DFT results

Ag₂ZnSiSe₂Te₂ (C2), +1% uniaxial strain along [100]
functional: DFT-r2SCAN
largest Ag–ligand distance in the first coordination shell: 2.768 Å
mean transverse normal strain: -0.387 %

Ag₂ZnSiSSe₃ (Cm), -1.2% biaxial strain in the (001) plane
functional: DFT-PBEsol
E_strained − E_unstrained: 1.831 meV/atom
average of the two in-plane principal stresses (tension taken as positive): -1.016 GPa

CoNiPt₂ (P-6m2), on the lattice of CoNiCu2
functional: DFT-PBEsol
net magnetization: 0.70 Bohr magnetons per atom

wurtzite ZnTe, +3% biaxial strain in the (11-20) plane
functional: TASK
m_h* (harmonic average over directions): 0.326 m_e
measured: unstrained ZnTe (phase not stated): hole mass = 0.6 m_e (300 K, zincblende and wurtzite not distinguished)

Al₃Ga₃S₆TeSe₂ (Cm), +3% biaxial strain in the (001) plane
functional: r2SCANh
theoretical band-gap energy: 1.57 eV

As₂S₂Se (R-3m), +0.75% biaxial strain in the (0001) plane
functional: rev-vdW-DF2
conduction-band effective mass: 0.16 m_e

Eu₃Cu₃Sb₄ (I-43d)
functional: PBE+U
ΔE_f: -0.55 eV/atom

BaRhBiO₆ (P-31c)
functional: DFT-HSE06
net magnetization: 0.22 Bohr magnetons per atom

PtAg₃Cu₄ (Pmm2), -0.75% biaxial strain in the (010) plane
functional: DFT-PBEsol
DOS near E_F (about ±0.2 eV): 0.249 states/eV per atom
E_strained − E_unstrained: 0.916 meV/atom
average of the two in-plane principal stresses (tension taken as positive): -1.327 GPa

Cr₃MnSe₈ (R-3m), -1.5% biaxial strain in the (0001) plane
functional: r2SCAN+rVV10
average volume per atom: 20.7 Å³/atom

C₆H₄F₈N₂O₆ (P-1), +0.8% biaxial strain in the (100) plane
functional: HSE06+D3
average volume per atom: 10.9 Å³/atom
measured: unstrained C6H4F8N2O6 (P-1): volume = 11.69 Å³/atom (293 K, diffraction)

Pt₄CoCu₃O₈ (R-3m)
functional: DFT-PBEsol
average volume per atom: 10.7 Å³/atom

Pb₃Y₂MoO₉ (P-3m1)
functional: B1WC
theoretical band-gap energy: 3.17 eV

NbVO5 (P4/nmm)
functional: DD-PBE0
theoretical smallest direct gap: 3.188 eV

Cs₄TaNb₃N₈ (P-4)
functional: OFR2
conduction-band effective mass: 0.42 m_e

Mg₆STe₅ (P3m1)
functional: PET-MAD-S 1.6 (machine-learned potential)
remark: without LO-TO splitting
maximum zone-center phonon frequency (no LO-TO splitting): 376 1/cm